First-principles data

trigonal Ag2ZrF6 (space group #162) by r2SCAN meta-GGA → volume per atom 15.7 A^3/atom
Mn2Co2HfZrSi4 (space group C222) by r²SCAN+rVV10 → volume per atom 13.5 A^3/atom
Pd8TeS (space group P-4) by mBEEF → volume per atom 15.8 A^3/atom
orthorhombic Ti2W3C5 (space group #38) by r2SCAN meta-GGA → volume per atom 10.5 A^3/atom
monoclinic Al4SbAs3 (space group #4) by HISS → volume per atom 22.2 A^3/atom
cubic MgLuYAl (space group #216) by HSE06 hybrid DFT → volume per atom 24.1 A^3/atom
trigonal Al2PSb (space group #156), at 2 GPa by r2SCAN meta-GGA → volume per atom 24.1 A^3/atom
triclinic AlSeH (space group #1) by rVV10 → volume per atom 21.6 A^3/atom
trigonal CsPbInCl6 (space group #149) by r2SCAN meta-GGA → volume per atom 37.3 A^3/atom
hexagonal LaPtZn (space group #187) by r2SCAN meta-GGA → volume per atom 22.5 A^3/atom
orthorhombic ZrAu2In (space group #47) by DFT (PBEsol) → volume per atom 19.3 A^3/atom [expt.: ZrAu2In (Fm-3m): volume 19.05 Å³/atom (diffraction)]
cubic Hf3TaCN3 (space group #221) by DFT (PBEsol) → volume per atom 11.3 A^3/atom
tetragonal InAlTe2 (space group #140) by DFT (PBEsol) → volume per atom 28.9 A^3/atom
orthorhombic Al3P2As (space group #21), at 3 GPa by PET-OMat-S (machine-learned potential) → volume per atom 20.9 A^3/atom
monoclinic SnGeSi8C2 (space group #8) by HSE06 hybrid DFT → volume per atom 17.9 A^3/atom
SrCaNI (space group P-3m1), -1.5% biaxial strain in the (0001) plane by r²SCAN+SOC → volume per atom 24.3 A^3/atom
tetragonal GeS2 (space group #92) by DFT (PBEsol) → volume per atom 23.0 A^3/atom [expt.: GeS2 (I-42d): volume 22.88 Å³/atom (diffraction)]
GaBrI2 (space group C2/m), at 3 GPa by PET-OMAD-S+D3(BJ) (machine-learned potential) → volume per atom 30.5 A^3/atom
monoclinic Ca3WO6 (space group #12), +1.5% uniaxial strain along [100] by DFT (PBEsol) → volume per atom 13.0 A^3/atom [expt.: unstrained Ca3WO6 (P21/c): volume 12.91 Å³/atom (diffraction)]
trigonal KAsS2 (space group #164) by PET-OMat-S+D3(BJ) (machine-learned potential) → volume per atom 22.7 A^3/atom
tetragonal Sr2Co2GaGe (space group #99) by optB86b-vdW → volume per atom 21.8 A^3/atom
Al6GaP3As4 (space group R3m) by r²SCAN+SOC → volume per atom 21.8 A^3/atom
CoNi2InSb (space group P3m1) by DFT (PBEsol) → volume per atom 15.1 A^3/atom
2H-MoTe2 (space group #194), -1.5% uniaxial strain along [1-100] by rVV10 → volume per atom 26.4 A^3/atom [expt.: unstrained MoTe2 (P63/mmc): volume 24.96 Å³/atom (diffraction)]